DFT results

Compound; Symmetry; Theory; Atomic volume [Å³/atom]; observed
rhombohedral NbLiO3; R3c; LAK; 11.0; volume = 10.62 Å³/atom (293 K, diffraction)
LaTe; P6_3/mmc; r2SCAN meta-GGA; 35.1; LaTe (Fm-3m): volume = 33.22 Å³/atom (diffraction)